DFT results

monoclinic Ca2Si3 (space group C2/m); DFT (PBEsol) (remark: without LO-TO splitting); highest-frequency Γ mode without LO–TO splitting 399 1/cm
trigonal W3Ta2TiN6 (space group P3m1); DFT (PBEsol) (remark: without LO-TO splitting); highest-frequency Γ mode without LO–TO splitting 623 1/cm
triclinic ordered InAl0.5Ga0.5BAs3 (space group P1); DFT (PBEsol) (remark: without LO-TO splitting); highest-frequency Γ mode without LO–TO splitting 613 1/cm
orthorhombic PtTa4 (space group Fmmm); DFT (PBEsol) (remark: without LO-TO splitting); highest-frequency Γ mode without LO–TO splitting 175 1/cm
W2InGaO8 (space group Imm2), at 3 GPa; MACE-MPA-0 (machine-learned potential) (remark: without LO-TO splitting); highest-frequency Γ mode without LO–TO splitting 736 1/cm
TiTe2 (space group R-3m); optB86b-vdW (remark: without LO-TO splitting); highest-frequency Γ mode without LO–TO splitting 261 1/cm
HfZrSnTe6 (space group P312); HSE06+D3(BJ) (remark: without LO-TO splitting); highest-frequency Γ mode without LO–TO splitting 213 1/cm
cubic CuSr2 (space group Fm-3m); rev-vdW-DF2 (remark: without LO-TO splitting); highest-frequency Γ mode without LO–TO splitting 121 1/cm
cubic Cu3V (space group Fm-3m); DFT (PBEsol) (remark: without LO-TO splitting); highest-frequency Γ mode without LO–TO splitting 264 1/cm
orthorhombic NaYSSe (space group Cmmm); DFT (PBEsol) (remark: without LO-TO splitting); highest-frequency Γ mode without LO–TO splitting 325 1/cm
Hf2V3Mn (space group R-3m); hybrid DFT (HSE06) (remark: without LO-TO splitting); highest-frequency Γ mode without LO–TO splitting 306 1/cm
trigonal Mo2NbSe2Te4 (space group P3m1), pressure: 1.5 GPa; r²SCAN+rVV10 (remark: without LO-TO splitting); highest-frequency Γ mode without LO–TO splitting 297 1/cm
IrO2 (space group P42/mnm); hybrid DFT (HSE06) (remark: without LO-TO splitting); highest-frequency Γ mode without LO–TO splitting 770 1/cm; vs expt.: highest zone-centre phonon = 752 cm⁻¹ (rutile, A1g, highest of Raman-active modes only, Raman scattering)
tetragonal ZnVTi2 (space group P4/mmm); MACE-MPA-0 (machine-learned potential) (remark: without LO-TO splitting); highest-frequency Γ mode without LO–TO splitting 213 1/cm
orthorhombic BiZnTe (space group Pmn21); DFT (r2SCAN) (remark: without LO-TO splitting); highest-frequency Γ mode without LO–TO splitting 146 1/cm
monoclinic CdZnMg4S6 (space group C2/m); MACE-MPA-0 (machine-learned potential) (remark: without LO-TO splitting); highest-frequency Γ mode without LO–TO splitting 366 1/cm
K2NaAuF6 (space group Fm-3m); DFT (r2SCAN) (remark: doubtful: the cells may be in different spin or electronic states, so their differences needn't come from the stated change; without LO-TO splitting); highest-frequency Γ mode without LO–TO splitting 510 1/cm
PtIn2 (space group Fm-3m), +1.5% shear strain between [110] and [001]; DFT (r2SCAN) (remark: without LO-TO splitting); highest-frequency Γ mode without LO–TO splitting 138 1/cm
orthorhombic Pb3Fe3Ru3TiHf2 (space group Imm2); DFT (r2SCAN) (remark: without LO-TO splitting); highest-frequency Γ mode without LO–TO splitting 236 1/cm
Zn5STe4 (space group R3m), +2.25% shear strain between [11-20] and [0001]; DFT (PBEsol) (remark: without LO-TO splitting); highest-frequency Γ mode without LO–TO splitting 303 1/cm
rhombohedral ordered In0.4Sc0.6N (space group R3m), keeping the Ga2Sc3N5 lattice; DFT (r2SCAN) (remark: without LO-TO splitting); highest-frequency Γ mode without LO–TO splitting 779 1/cm
2H-SnS2 (space group P-3m1), +2.25% shear strain between [0001] and [11-20]; PET-OMAD-S+D3(BJ) (machine-learned potential) (remark: doubtful: it relaxed to a cell whose proportions differ from the given one's by over 8%; without LO-TO splitting); highest-frequency Γ mode without LO–TO splitting 334 1/cm; vs expt.: unstrained SnS2 (P-3m1): highest zone-centre phonon = 339 cm⁻¹ (single crystal, room-temperature far-infrared reflectivity)
cubic ZnRhSc2 (space group Fm-3m); optPBE-vdW (remark: without LO-TO splitting); highest-frequency Γ mode without LO–TO splitting 234 1/cm
orthorhombic LiSb3O4Cl2 (space group Amm2), +3% biaxial (100) strain at constant perpendicular cell length; hybrid DFT (HSE06) (remark: without LO-TO splitting); highest-frequency Γ mode without LO–TO splitting 584 1/cm
monoclinic ScGe2SbS5 (space group Cm); hybrid DFT (HSE06) (remark: without LO-TO splitting); highest-frequency Γ mode without LO–TO splitting 323 1/cm
cubic PtRuZrSc (space group F-43m); DFT (PBEsol) (remark: without LO-TO splitting); highest-frequency Γ mode without LO–TO splitting 247 1/cm
cubic tungsten triselenide (space group Pm-3m), +2.4% biaxial (001) strain at constant perpendicular cell length; SOGGA11 (remark: without LO-TO splitting); highest-frequency Γ mode without LO–TO splitting 207 1/cm
tetragonal InCd2KSe4 (space group I-42m); WC (remark: doubtful: it relaxed to a cell whose proportions differ from the given one's by over 8%; without LO-TO splitting); highest-frequency Γ mode without LO–TO splitting 226 1/cm
orthorhombic copper(I) dicyanamide (space group Cmcm), biaxial ε∥ = -2%, (001) plane; HSE06+D3 (remark: without LO-TO splitting); highest-frequency Γ mode without LO–TO splitting 2498 1/cm; vs expt.: unstrained CuC2N3 (Cmcm): highest zone-centre phonon = 2294 cm⁻¹ (powder, Raman and infrared spectroscopy)
tetragonal WTaGeSi3 (space group P4mm), biaxial ε∥ = -1.6%, (100) plane; PET-MAD-S 1.6 (machine-learned potential) (remark: without LO-TO splitting); highest-frequency Γ mode without LO–TO splitting 380 1/cm
monoclinic AlCa2F8 (space group C2/m); hybrid DFT (HSE06) (remark: without LO-TO splitting); highest-frequency Γ mode without LO–TO splitting 588 1/cm
tetragonal cadmium diarsenide (space group I4122), -0.8% uniaxial deformation along [001]; PET-OMAD-S (machine-learned potential) (remark: without LO-TO splitting); highest-frequency Γ mode without LO–TO splitting 248 1/cm